Simulation summary

crystal, symmetry, system, measured, method, result
lithium neptunium nitride Li9Np2N8, "I4/mmm, no. 139", -, -, r2SCAN, density 4.70 g cm⁻³; decomposition energy (negative if stable) 81 meV per atom; atomisation energy per atom 3.98 eV per atom; DOS at EF 0.21 per eV per atom
lithium copper oxide Li2Cu2O3, "Immm, no. 71", transition: Néel, -, r²SCAN linear response, Curie-Weiss temperature from linear response -328 K
Hg2BrCl, "I4mm, no. 107", -, -, r²SCAN+rVV10, mean atomic volume 28.4 Å³ per atom
SnClF, "R-3, no. 148", -, -, r²SCAN+rVV10, ΔEf -1.77 eV per atom
sodium iron oxide NaFeO2, "Pna2_1, no. 33", -, "NaFeO2 (R-3m): saturation moment per atom 1.25 μB (in a saturating field, pulsed-field magnetization to 25 T)", PBE0, magnetic moment per atom 0.00 Bohr magnetons per atom
rubidium copper zinc antimonide Rb2CuZn3Sb4, "P4_2/mcm, no. 132", -, -, r²SCAN+rVV10, ΔEf -0.28 eV per atom
calcium yttrium sulfide Ca2Y2S5, "Cmc2_1, no. 36", -, -, r²SCAN+rVV10, density 3.25 g cm⁻³; atomisation energy per atom 5.58 eV per atom
MgSi(BO3)2, "R-3, no. 148", -, -, HSE06, magnetic moment per atom 0.00 Bohr magnetons per atom